Computed values

Compound & Symmetry & System & Theory & Remark & B0 [GPa] & measured \\
\hline
Mn2Fe2PtNi5 & P4mm & - & PET-OMat-S (machine-learned potential) & - & 162 & - \\
GaAl3O6 & R-3 & - & r²SCAN & - & 206 & - \\
simple cubic Ge & Pm-3m & - & PBE+D3(BJ) & - & 77 & Ge (Fd-3m): bulk modulus 75.8 GPa \\
TiPtSi & Pnma & on the lattice of ZrPtSi & SevenNet-l3i5 (machine-learned potential) & - & 91 & - \\
YPbPSe & P4/mmm & - & MACE-MPA-0 (machine-learned potential) & - & 63 & - \\
YPbPTe & P4/mmm & - & MACE-MPA-0 (machine-learned potential) & - & 54 & - \\
β-Hg & I4/mmm & - & optB88-vdW & doubtful: it relaxed to a cell whose proportions differ from the given one's by over 8% & 14 & Hg (α, rhombohedral, R-3m): bulk modulus 38.2 GPa \\
B2 CsAu & - & - & GGA-PBE & - & 12 & - \\
LiScSTe & Pmm2 & - & GGA-PBE & - & 50 & - \\
Sn3As4 & P-43m & - & PET-OMat-S (machine-learned potential) & - & 31 & - \\
Mg5ZnS6 & P4/mmm & - & r²SCAN & - & 82 & - \\
B2 SrCd & - & - & PBE+D3 & - & 23 & - \\
HgInAl & F-43m & - & GGA-PBE & - & 41 & - \\
rock-salt WC & - & - & PET-MAD-S 1.6 (machine-learned potential) & - & 337 & WC (P-6m2): bulk modulus 384 GPa (multi-anvil XRD equation of state) \\
SiGe & P3m1 & - & GFN1-xTB (tight binding) & - & 76 & - \\
Mg5Se4Te & I-4m2 & - & PET-OMat-S+D3(BJ) (machine-learned potential) & - & 46 & - \\
VNb3P4 & Pmm2 & - & PET-OMat-S (machine-learned potential) & - & 172 & - \\
NaLiLu2O4 & I-4m2 & - & MACE-MPA-0 (machine-learned potential) & - & 106 & - \\
CaCuH3 & Pm-3m & - & GGA-PBEsol & - & 83 & - \\
MgZnSiO4 & Imma & - & MACE-MPA-0 (machine-learned potential) & - & 168 & - \\
fluorite-type PtSn2 & - & - & MACE-MPA-0 (machine-learned potential) & - & 84 & - \\
tetrataenite (NiFe) & - & - & r²SCAN & - & 197 & - \\
NaAsF4 & R-3m & - & GGA-PBE & - & 58 & - \\
ScAlO3 & Cm & - & SevenNet-l3i5 (machine-learned potential) & - & 124 & ScAlO3 (orthorhombic perovskite, Pnma): bulk modulus 218 GPa (298 K) \\
Mg3SSeTe & P3m1 & - & PET-OMat-S (machine-learned potential) & - & 42 & - \\
YGe2TaO8 & I-4m2 & - & MACE-MPA-0 (machine-learned potential) & - & 186 & - \\
Na6CSe & R-3m & - & PET-OMat-S (machine-learned potential) & - & 10 & - \\
In4PSb3 & Pmm2 & - & MACE-MPA-0 (machine-learned potential) & - & 44 & - \\
CuAl3 & P4/mmm & - & PET-OMAD-S (machine-learned potential) & - & 91 & - \\
TiTaO4 & Pmn2_1 & - & PET-OMat-S (machine-learned potential) & - & 183 & - \\
ZrSi3O8 & P2/m & - & GGA-PBE & - & 247 & - \\
TaRuRhAl & P4mm & - & PET-OMat-S (machine-learned potential) & - & 210 & - \\